Simulation summary

When the (100) surface of Ag2ZnSiO4 (space group I-4) (7.4 Å film) is calculated with LDA, the valence band maximum below the vacuum level is 6.57 eV.

We ran PBEsol on a slab cut parallel to the (100) plane of Sc4SiPS2 (about 10 Å thick, with Al for the outermost Sc) and found that its average nearest-neighbor distance is 2.490 Å, its thickness excluding van der Waals radii is 8.583 Å and its substituent–host NN distance in the slab is 2.382 Å.

When a lithium substitutional on magnesium (LiMg) in MgPtGa3 (space group #107) (20% Li) is calculated with r2SCAN, the cell parameter a is 3.833 Å, the lattice constant c is 12.02 Å, the avg. dopant–NN distance (12 neighbors) is 3.085 Å and the ΔV_atom/V_atom is 0.112 %.

We ran r2SCAN on Sc4Rh3Cu (space group #123) and found that its mean atomic volume is 16.7 Å3/atom.

When a (1 1 0)-oriented Ru2Co2CuAl5 surface (space group #123) (8.4 Å film) is calculated with r2SCAN, the E_surf is 2.12 J m-2.

We ran PBEsol on beta-PbO2 (space group P42/mnm) and found that its calculated highest occupied to lowest unoccupied eigenvalue gap is 0.000 eV.

When the (110) surface of Heusler ZrNi2In (space group Fm-3m) (4.4 Å film) is calculated with r2SCAN, the WF is 4.00 eV.

When a (0 1 0)-oriented ordered GaP0.6As0.4 surface (space group #44) (9.8 Å film) is calculated with LDA, the electron affinity is 4.33 eV.

When the (100) surface of RuCo2CuAl4 (space group I4/mmm) (9.8 Å film) is calculated with HSE03, the calculated electronic band gap is 0.00 eV.

When Rb2CuAuI2Br4 (space group Fmmm) is calculated with PBE0, the calculated electronic band gap is 1.92 eV.

When Pt substituting for Cu in CuPN2 (space group I-42d) (1 in 8) is calculated with r2SCAN+rVV10 (remark: doubtful: it includes the strain energy of another functional's geometry), the energy of substitution is 2.82 eV.

We ran HSE06 on La2Pd5Pt3Al6 (space group #6) and found that its calculated electronic band gap is 0.00 eV.

When a (1 1 0)-oriented Cu2O3 surface (space group #43) (7.5 Å film) is calculated with CHGNet 0.3.0 (machine-learned potential), the E_surf is 1.84 J m-2.

When CuI3 (space group #2) is calculated with PBEsol, the near-Fermi-level density of states (DOS, window half-width ≈ 0.4 eV) is 0.548 states/eV per atom.

We ran PBEsol on a hafnium substitutional on zirconium (HfZr) in ZrTiN (space group #59) (25% Hf) and found that its near-Fermi-level density of states (DOS, window half-width ≈ 0.4 eV) is 0.681 states/eV per atom.

When the (101) surface of Mn2Co4Ga2C (space group I4/mmm) (16.8 Å film) is calculated with PBEsol, the WF is 4.95 eV.

We ran HSE12 on an ultrathin sheet of ZnIn2S4 (space group #160) (1 layer) and found that its calculated minimum direct band gap is 0.346 eV. Experiment gives ZnIn2S4 (hexagonal layered, P63mc) an optical gap of 2.98 eV (few layers, 2 layers, optical absorption).

We ran HISS on a neutral platinum vacancy (VPt) in Pt3Ag5 (space group #166) (32-atom cell) and found that its near-Fermi-level density of states (DOS, window half-width ≈ 0.4 eV) is 0.302 states/eV per atom.

When As substituting for S in Sc2GeS (space group R-3m) (1 in 7) is calculated with r2SCAN (remark: doubtful), the energy of substitution is 1.46 eV.

When HfMoN (space group #129) is calculated with optB88-vdW, the near-Fermi-level density of states (DOS, window half-width ≈ 0.4 eV) is 0.401 states/eV per atom.

We ran r2SCAN+D3(BJ) on a neutral vanadium vacancy (Vac(V)) in HfZrVS6 (space group #146) (36-atom cell, from the pure elements) and found that its ΔE_f is 6.24 eV.

We ran SevenNet-0+D3(BJ) (machine-learned potential) on a sheet of ZrTeSe4 (space group P2/m) (1 layer) and found that its formation energy per atom is -0.59 eV atom⁻¹.

When an indium substitutional on silicon (InSi) (next to 3 Co and 1 Ni) in TaCoNiSi3 (space group #160) (1 in 12) is calculated with optPBE-vdW (remark: doubtful: it includes the strain energy of another functional's geometry), the energy of substitution is 2.00 eV.

When the neutral nitrogen interstitial (N(i)) in Fe2GaSi (space group #123) (32-atom cell) is calculated with r2SCAN, the maximum host-atom displacement is 0.344 Å.